Computed values

hexagonal Ir-Ga-Al compound IrGa$_2$Al$_6$ (space group P$\bar{6}$2m) by SCAN => computed bandgap energy 0.00 eV
rhombohedral iron copper selenide FeCuSe$_3$ (space group R$\bar{3}$) by hybrid DFT (HSE06) => computed bandgap energy 0.00 eV
Al2Se3 (space group Imm2) by hybrid DFT (HSE06) => computed bandgap energy 2.51 eV; vs measured: Al2Se3 (defect wurtzite, P63mc): band gap = 3.1 eV (300 K)
K2FeO4 (space group Cmcm) by PBE0 => computed bandgap energy 3.90 eV
tetragonal V-Pd compound V$_7$Pd$_9$ (space group I4/mmm) by DFT-PBEsol => computed bandgap energy 0.00 eV
InAlPAs (space group P3m1) by r²SCAN0 => computed bandgap energy 2.61 eV
double perovskite Ca$_3$WO$_6$, uniaxial [100] strain of +2.4%, laterally clamped by hybrid DFT (HSE06) => computed bandgap energy 4.58 eV; vs measured: unstrained Ca3WO6 (P21/c): band gap = 3.6 eV (powder, diffuse reflectance)
rhombohedral LiFeC$_2$O$_6$ (space group R$\bar{3}$) by PBEsol+DMFT (remark: not the ground state) => computed bandgap energy 4.79 eV